Calculated properties

Calculations on cubic NbPbCaKO6 (F-43m, #216) with MACE-MPA-0 (machine-learned potential) yield a V/N of 14.3 Å3/atom.

Calculations on tetragonal Fe (I4/mmm, #139) (+1.6% uniaxial strain along [100], other dimensions held) with r²SCAN yield a net magnetization of 0.00 μB/atom. Measurements on Fe (bct, I4/mmm) find a saturation moment per atom of 2.2 μB (40 K, 0.8 nm film on MgO(001), Au capped, polarised neutron reflection).

Calculations on rhombohedral ordered Si0.5Sn0.5 (R-3m, #166) with r²SCAN yield a density of states within about 0.2 eV of the Fermi energy of 0.186 states/eV per atom.

With DFT-LDA, we obtain for trigonal ordered SnS0.5SeTe0.5 (P3m1, #156) (at 8 GPa) a calculated energy gap of 0.00 eV.

With PBE+D3(BJ), we obtain for tetragonal ordered Cd0.5Hg0.5O (P4/mmm, #123) (+2.4% biaxial strain in the (001) plane) a density of states within about 0.2 eV of the Fermi energy of 0.153 states/eV per atom and an avg. Fermi velocity vF of 3.869 10⁵ m/s.

With PET-OMat-S (machine-learned potential), we obtain for tetragonal Cu2MgGeTe4 (I-4, #82) a lowest q = 0 optical phonon frequency ν_opt (minus sign if imaginary) of 50.88 1/cm.

Calculations on an isolated sheet of MoS2 (+3% uniaxial strain along a shortest lattice vector) with PW91 yield an energy difference ΔE with respect to the unstrained lattice of 9.251 meV per atom and an in-plane uniaxial stress (+ tensile, − compressive) of 3.225 N/m.

Calculations on hexagonal BiSnCu2 (P-6m2, #187) with GGA-PBEsol yield a bulk resistivity × MFP, c direction of 11.60 10⁻¹⁶ Ω m².

Calculations on KF (Fm-3m) (at 10 GPa) with r²SCAN (remark: doubtful) yield a directionally averaged hole effective mass (harmonic mean) of 2.649 m₀.

With r²SCAN+D3(BJ), we obtain for rhombohedral InCuSe2 (R3m, #160) a calculated energy gap of 0.00 eV. Experiment gives InCuSe2 (chalcopyrite, I-42d) a band gap of 1.05 eV (direct).

With r²SCAN, we obtain for orthorhombic Si7C3Ge4 (Imm2, #44) (at 10 GPa) a density of states within about 0.4 eV of the Fermi energy of 0.097 states/eV per atom.

Calculations on orthorhombic AgAu2Co (Pmm2, #25) (+1.5% biaxial strain in the (001) plane, other dimensions held) with GGA-PBE yield an average nearest-neighbor distance of 2.825 Å, a minimum distance from Ag to its nearest neighbors of 2.825 Å and a longest Ag–X distance (X = first-shell neighbor) of 2.946 Å.

With GGA-PBE, we obtain for orthorhombic CrYO3 (Pnma, #62) (spins alternating (110) planes) a net magnetization of 0.00 μB/atom.

With GGA-PBE, we obtain for rhombohedral AlFe2BiO6 (R3, #146) a directionally averaged hole effective mass (harmonic mean) of 1.495 m₀ and a largest local spin magnetic moment μ_spin of 3.530 Bohr magnetons.

With GGA-PBE, we obtain for hexagonal AlRu (P-6m2, #187) (on the lattice of RuIr) a lowest q = 0 optical phonon frequency ν_opt (minus sign if imaginary) of 168.5 1/cm.

Calculations on MgZnO2 (R3m) (-2% biaxial strain in the (10-10) plane) with PET-MAD-S 1.6 (machine-learned potential) yield an energy difference ΔE with respect to the unstrained lattice of 5.927 meV per atom and a ⟨σ∥⟩ (tension positive) of -3.973 GPa.

With GGA-PBEsol, we obtain for cubic PbBaO3 a V/N of 16.6 Å3/atom. Experiment gives PbBaO3 (C2/m) a volume of 15.47 Å³/atom (diffraction).

Calculations on 4H-SiC (P6_3mc, #186) with GGA-PBE yield a lowest q = 0 optical phonon frequency ν_opt (minus sign if imaginary) of 190.9 1/cm and an orientationally averaged electronic relative permittivity εr,∞ of 7.125. When it is measured, the electronic permittivity is 6.56 (4-layer polytype, in the basal plane, long-wavelength limit of Cauchy fit to measured indices).

With GGA-PBE, we obtain for orthorhombic CoSe (Cmcm, #63) (-2% biaxial strain in the (001) plane) a longest Se–X distance (X = first-shell neighbor) of 2.438 Å and an out-of-plane strain normal to (001) of 1.073 %.

With r²SCAN, we obtain for monoclinic WP2 (C2/m, #12) (+3% shear strain between [010] and [001]) an average nearest-neighbor distance of 2.384 Å, a minimum distance from P to its nearest neighbors of 2.189 Å and a longest P–X distance (X = first-shell neighbor) of 2.766 Å.

With GGA-PBE, we obtain for hexagonal WTiN2 (P-6m2, #187) (remark: doubtful: the average over energy may be far from the value at the Fermi level itself, and can even change the other way) a density of states within about 0.2 eV of the Fermi energy of 0.413 states/eV per atom.

With MACE-MPA-0 (machine-learned potential), we obtain for Sn2CSiO8 (Cmmm) (remark: without LO-TO splitting) a maximum zone-center phonon frequency (no LO-TO splitting) of 2356 1/cm.

With r²SCAN, we obtain for tetragonal ordered SrTi0.5Hf0.5O3 (P4/mmm, #123) (remark: doubtful: it includes the strain energy of another functional's geometry) a heat of formation of -3.58 eV atom⁻¹.

With GGA-PBE, we obtain for tetragonal TiCa2SiO6 (P4/mmm, #123) (-2.25% uniaxial strain along [001]) a V/N of 10.4 Å3/atom. As measured, unstrained TiCa2SiO6 (Fm-3m) has a volume of 10.17 Å³/atom (diffraction).